{"formula": "Tb₇MnI₁₂", "sg": "No. 148", "xc": "HSE06", "remark": "4f levels left out", "theoretical Eg^dir [eV]": 0.72}
{"formula": "BaCa₂CuF₈", "sg": "No. 2", "xc": "HSE06", "theoretical Eg^dir [eV]": 5.54}
{"formula": "KC₃O₅N₄H", "sg": "No. 2", "xc": "HSE06", "theoretical Eg^dir [eV]": 3.84, "theoretical Eg^SOC [eV]": 3.84}
{"formula": "Y₂Ag₃ScS₆", "sg": "No. 12", "xc": "HSE06", "theoretical Eg^dir [eV]": 2.87, "theoretical Eg^SOC [eV]": 2.52}
{"formula": "AcSeI", "sg": "No. 129", "xc": "r2SCAN+rVV10", "theoretical Eg^dir [eV]": 2.98, "theoretical Eg^SOC [eV]": 2.88}
{"formula": "CsCuZrBr₆", "sg": "No. 5", "xc": "HSE06", "theoretical Eg^dir [eV]": 3.05, "theoretical Eg^SOC [eV]": 3.04}
{"formula": "CoO₂ (cobalt(IV) oxide)", "sg": "No. 12", "xc": "HSE06", "theoretical Eg^dir [eV]": 1.12}
{"formula": "ZnSb2F12", "sg": "P-1", "xc": "HSE06", "theoretical Eg^dir [eV]": 6.60, "theoretical Eg^SOC [eV]": 6.57, "theoretical minimum direct band gap with spin-orbit coupling [eV]": 6.60}
{"formula": "clinocervantite (antimony dioxide)", "xc": "HSE06", "theoretical Eg^dir [eV]": 3.58, "theoretical Eg^SOC [eV]": 3.50, "theoretical minimum direct band gap with spin-orbit coupling [eV]": 3.57, "experiment": "SbO2 (phase not stated): optical gap = 2.95 eV (UV spectroscopy); SbO2 (Pna21): band gap = 3.26 eV (powder, UV-vis absorption at room temperature)"}
{"formula": "K₃YNp₂Te₆", "sg": "No. 12", "xc": "HSE06", "theoretical Eg^dir [eV]": 1.88}
{"formula": "Ca₃(SeO₃)₂Cl₂", "sg": "No. 5", "xc": "HSE06", "theoretical Eg^dir [eV]": 5.55, "theoretical Eg^SOC [eV]": 5.53}
{"formula": "AgIrCl₂F₄", "sg": "No. 12", "xc": "HSE06", "theoretical Eg^dir [eV]": 0.42}
{"formula": "CdZnTeSe", "sg": "No. 24", "xc": "HSE06", "theoretical Eg^dir [eV]": 1.64, "theoretical Eg^SOC [eV]": 1.39, "theoretical minimum direct band gap with spin-orbit coupling [eV]": 1.39}
{"formula": "Si", "sg": "P2221", "xc": "HSE06", "theoretical Eg^dir [eV]": 1.73, "theoretical Eg^SOC [eV]": 1.44, "experiment": "Si (diamond cubic, Fd-3m): band gap = 1.12 eV (300 K, absorptance spectroscopy with Tauc analysis); Si (diamond, Fd-3m): smallest direct gap = 3.4 eV (approximate)"}
{"formula": "(NH₄)₂MnF₆", "sg": "No. 186", "xc": "HSE06", "theoretical Eg^dir [eV]": 5.70}
{"formula": "Ca₂Gd₂NiMnO₈", "sg": "No. 8", "xc": "HSE06", "theoretical Eg^dir [eV]": 2.79}
{"formula": "Ge₅F₁₂", "sg": "No. 14", "xc": "HSE06", "theoretical Eg^dir [eV]": 5.86, "theoretical Eg^SOC [eV]": 5.79}
{"formula": "Ca2Te3O8", "sg": "P-1", "xc": "r2SCAN", "theoretical Eg^dir [eV]": 3.61, "theoretical Eg^SOC [eV]": 3.54}
{"formula": "TlAg₃HfS₄", "sg": "No. 215", "xc": "HSE06", "theoretical Eg^dir [eV]": 3.58, "theoretical Eg^SOC [eV]": 2.80, "theoretical minimum direct band gap with spin-orbit coupling [eV]": 3.44}
{"formula": "C₁₁H₁₁ClNO₅Re", "sg": "No. 7", "xc": "r2SCAN+rVV10", "theoretical Eg^dir [eV]": 3.03, "theoretical Eg^SOC [eV]": 2.90}
{"formula": "C₁₄H₁₃N₃", "sg": "No. 2", "xc": "r2SCAN+rVV10", "theoretical Eg^dir [eV]": 2.56}
{"formula": "Ca₂PtO₄", "sg": "No. 55", "xc": "HSE06", "theoretical Eg^dir [eV]": 3.16, "theoretical Eg^SOC [eV]": 2.86, "theoretical minimum direct band gap with spin-orbit coupling [eV]": 3.18}
{"formula": "cubic indium mononitride", "xc": "HSE06", "theoretical Eg^dir [eV]": 0.47, "theoretical Eg^SOC [eV]": 0.46, "theoretical minimum direct band gap with spin-orbit coupling [eV]": 0.46, "experiment": "band gap = 0.61 eV (zincblende, direct)"}
{"formula": "NbVF₆", "sg": "No. 225", "xc": "HSE06", "theoretical Eg^dir [eV]": 2.05}
{"formula": "Li2InBr3", "sg": "P-4m2", "xc": "HSE06", "theoretical Eg^dir [eV]": 3.88, "theoretical Eg^SOC [eV]": 3.54}
{"formula": "Cs₃Eu₂Cl₉", "sg": "No. 164", "xc": "HSE06", "theoretical Eg^dir [eV]": 2.26}
{"formula": "LaAsO3", "sg": "R-3m", "xc": "r2SCAN+rVV10", "theoretical Eg^dir [eV]": 4.42}
{"formula": "C8H8Br2O2", "sg": "P21/c", "xc": "HSE06", "theoretical Eg^dir [eV]": 4.08, "theoretical Eg^SOC [eV]": 4.08}
{"formula": "PmTbS3", "sg": "Pnma", "xc": "HSE06", "remark": "4f levels left out", "theoretical Eg^dir [eV]": 1.51}
{"formula": "α-hafnium molybdate", "xc": "HSE06", "theoretical Eg^dir [eV]": 4.75, "theoretical Eg^SOC [eV]": 4.60, "theoretical minimum direct band gap with spin-orbit coupling [eV]": 4.68}
{"formula": "MgCrF6", "sg": "R-3", "xc": "r2SCAN+U", "theoretical Eg^dir [eV]": 1.21}
{"formula": "KCeF₄", "sg": "No. 62", "xc": "HSE06", "theoretical Eg^dir [eV]": 4.76}